We ran DFT (PBE) on hexagonal MoHfN<sub>2</sub> (space group P-6m2, No. 187) and found that its volume is 11 Å³/atom.

When Sn4S5Se3 (space group P3m1) (+3% biaxial strain in the (0001) plane) is calculated with PBE+D3(BJ), the volume is 24 Å³/atom.

We ran DFT (PBEsol) on orthorhombic Al<sub>8</sub>WTaTi<sub>2</sub> (space group Imm2, No. 44) (-0.75% uniaxial strain along [100]) and found that its volume is 15 Å³/atom.

We ran DFT-LDA on monoclinic Al<sub>5</sub>Ru<sub>3</sub>Mo<sub>3</sub> (space group Cm, No. 8) (+2.4% biaxial strain in the (001) plane) and found that its volume is 15 Å³/atom.

When arsenopyrite-type CoSb<sub>2</sub> is calculated with DFT (PBE), the volume is 20 Å³/atom.

When tetragonal Zr<sub>3</sub>GeO<sub>8</sub> (space group I-42m, No. 121) (+1% uniaxial strain along [110]) is calculated with PET-MAD-S 1.6 (machine-learned potential), the volume is 11 Å³/atom. As measured, unstrained Zr3GeO8 (I-42m) has a volume of 10.91 Å³/atom (diffraction).

We ran GFN1-xTB (tight binding) on MoWSe4 (space group P-3m1) (remark: doubtful: it relaxed to a cell whose proportions differ from the given one's by over 8%) and found that its volume is 19 Å³/atom.

We ran PET-OMat-S (machine-learned potential) on cubic Li<sub>2</sub>O (space group Pn-3m, No. 224) and found that its volume is 12 Å³/atom. In the lab, Li2O (Fm-3m) shows a volume of 8.18 Å³/atom (diffraction).